{"formula": "V2InO4", "sg": "Fd-3m", "case": "on the lattice of V2AlO4", "xc": "DFT (LDA)", "mean distance to the closest neighbouring atom [Å]": 1.915, "⟨dNN⟩ (In site, 4-fold coordination) [Å]": 1.915}
{"formula": "AgYCs₂Cl₆", "sg": "Fm3̄m", "case": "ε_biax = +1% in the (001) plane", "xc": "PET-OMAD-S (machine-learned potential)", "strain energy per atom [meV/atom]": 0.772, "mean biaxial stress (tension positive) [GPa]": 0.404}
{"formula": "ordered Hf₀.₅Zr₀.₅N", "sg": "P4/mmm", "case": "+1% [100] uniaxial strain", "xc": "DFT-PBEsol", "D(E) averaged from about 0.2 eV below to about 0.2 eV above EF [states/eV per atom]": 0.306, "Fermi-surface average of vF [10⁵ m/s]": 10.14, "strain energy per atom [meV/atom]": 1.232, "applied uniaxial stress (σ > 0 for tension) [GPa]": 3.493}
{"formula": "rock-salt HfC", "sg": "Fm-3m", "case": "-3% biaxial strain in the (110) plane", "xc": "DFT-PBE", "remark": "without LO-TO splitting", "highest optical phonon frequency at Γ [1/cm]": 528}
{"formula": "GaAlP2", "sg": "P-4m2", "xc": "PBE+D3(BJ)", "remark": "without LO-TO splitting", "highest optical phonon frequency at Γ [1/cm]": 440}
{"formula": "MoZrHfN₃", "sg": "P3̄m1", "xc": "DFT-PBE", "remark": "doubtful: it includes the strain energy of another functional's geometry", "enthalpy of formation [eV/atom]": -1.3}
{"formula": "PbSnCa₄O₈", "sg": "P2/m", "case": "(100) in-plane biaxial strain of -3%, no out-of-plane cell relaxation", "xc": "DFT-r2SCAN", "electron band mass [m₀]": 0.45}
{"formula": "Cd8S5Se3", "sg": "Pm", "case": "+0.5% uniaxial strain along [001]", "xc": "DFT (LDA)", "length of lattice vector a [Å]": 6.757, "unit-cell parameter b [Å]": 4.138, "c [Å]": 14.46, "ρ_calc [g/cc]": 5.326, "mean distance to the closest neighbouring atom [Å]": 2.520, "min. Se–1NN distance [Å]": 2.588}
{"formula": "ScBi₃Se₃Te₃", "case": "sheet", "xc": "DFT (LDA)", "remark": "doubtful", "ionisation energy [eV]": 6.1}
{"formula": "monoclinic Nb₆C₅", "xc": "DFT-PBEsol", "cell volume per atom [Å^3/atom]": 12, "experiment": "volume 12.00 Å³/atom (diffraction)"}
{"formula": "Mn₄BaO₈", "sg": "R3̄m", "case": "lattice fixed to that of CaMn₄O₈", "xc": "WC", "total magnetic moment per atom [Bohr magnetons per atom]": 0.8}
{"formula": "ZrTe₂", "case": "sheet", "xc": "DFT-r2SCAN", "remark": "doubtful", "work function [eV]": 4.9}
{"formula": "VTiO3", "sg": "Pm-3m", "case": "at 4 GPa", "xc": "PBEsol+SOC", "total magnetic moment per atom [Bohr magnetons per atom]": 0.6}
{"formula": "Ti₃NbO₈", "sg": "Immm", "case": "ε_biax = -1.5% in the (001) plane", "xc": "DFT-PBEsol", "remark": "doubtful: the average over energy may be far from the value at the Fermi level itself, and can even change the other way", "D(E) averaged from about 0.4 eV below to about 0.4 eV above EF [states/eV per atom]": 0.341}
{"formula": "AlCo", "sg": "P6̄m2", "xc": "DFT-PBE", "cell volume per atom [Å^3/atom]": 12}
{"formula": "ordered Ba₀.₂₅Sr₀.₇₅F₂", "sg": "R3̄m", "case": "(0001) in-plane biaxial strain of +1%, no out-of-plane cell relaxation", "xc": "PET-MAD-S 1.6+D3(BJ) (machine-learned potential)", "strain energy per atom [meV/atom]": 1.658, "mean biaxial stress (tension positive) [GPa]": 1.543}
{"formula": "Mo₂Sn₂N₅F₅", "sg": "Pm", "case": "strained +0.75% in shear between [001] and [010]", "xc": "DFT-PBEsol", "remark": "doubtful: the cells may differ in a second way, such as a distortion that only some of them made, so their differences needn't come from the stated change", "mean distance to the closest neighbouring atom [Å]": 1.918, "min. Sn–1NN distance [Å]": 1.946, "longest Sn bond length in the first coordination shell [Å]": 2.400}
{"formula": "Sr2TiSnO6", "sg": "Pmm2", "xc": "DFT-r2SCAN", "computed energy gap [eV]": 2.5}
{"formula": "CuPt-ordered InP₀.₅As₀.₅", "sg": "R3m", "case": "ε_biax = +2% in the (0001) plane", "xc": "GFN1-xTB (tight binding)", "strain energy per atom [meV/atom]": 6.575, "mean biaxial stress (tension positive) [GPa]": 1.925}
{"formula": "CoPdNi2Ge4", "sg": "Pm", "case": "-3.6% biaxial strain in the (001) plane", "xc": "PET-OMat-S (machine-learned potential)", "strain energy per atom [meV/atom]": 22.79, "mean biaxial stress (tension positive) [GPa]": -7.157}
{"formula": "ordered W₀.₅Mo₀.₅O₃", "sg": "P2₁", "case": "ε_biax = -1% in the (001) plane", "xc": "HSE06@PBE", "computed minimum vertical band gap [eV]": 3.205}
{"formula": "wurtzite MgS", "sg": "P63mc", "xc": "DFT-r2SCAN", "cell volume per atom [Å^3/atom]": 23, "experiment": "MgS (Fm-3m): volume 17.61 Å³/atom (diffraction)"}
{"formula": "ordered Mg₀.₅Zn₀.₅O", "sg": "P3m1", "xc": "DFT-r2SCAN", "remark": "doubtful: it includes the strain energy of another functional's geometry", "enthalpy of formation [eV/atom]": -2.3}
{"formula": "Cs6Fe2O5", "sg": "C2/m", "xc": "PBE+U", "cell volume per atom [Å^3/atom]": 27}
{"formula": "ordered Cd₀.₂Zn₀.₈O", "sg": "I4̄m2", "xc": "DFT-PBEsol", "remark": "doubtful: the gap is so narrow that the bands may be inverted", "electron band mass [m₀]": 0.06}
{"formula": "LaOBiSe₂", "sg": "P4/nmm", "case": "lattice fixed to that of LaOBiS₂", "xc": "HSE03", "computed energy gap [eV]": 0.6}
{"formula": "ordered Mg₂Hf₀.₅Ti₀.₅Se₄", "sg": "P222₁", "xc": "MACE-MPA-0+D3(BJ) (machine-learned potential)", "lowest Γ-point phonon frequency excluding acoustic modes (imaginary reported as negative) [1/cm]": 36.90}
{"formula": "Cu₇AgO₄", "sg": "R3̄m", "xc": "DFT-PBEsol", "computed energy gap [eV]": 0.4}
{"formula": "Nb₃Zr₂C₂N₃", "sg": "I4mm", "case": "ε_biax = +1.5% in the (100) plane", "xc": "DFT-PBE", "D(E) averaged from about 0.2 eV below to about 0.2 eV above EF [states/eV per atom]": 0.375, "strain energy per atom [meV/atom]": 7.909, "mean biaxial stress (tension positive) [GPa]": 7.114}
{"formula": "ZnMnMgN₃", "sg": "Cc", "case": "ε_biax = +2.4% in the (100) plane", "xc": "DFT-PBE", "total magnetic moment per atom [Bohr magnetons per atom]": 0.3}
{"formula": "AlGaZnSe₄", "sg": "I4̄", "xc": "DFT-PBEsol", "enthalpy of formation [eV/atom]": -0.7}
{"formula": "B1 NaF", "case": "-1% [110] uniaxial strain", "xc": "vdW-DF-cx", "strain energy per atom [meV/atom]": 0.283, "applied uniaxial stress (σ > 0 for tension) [GPa]": -0.717}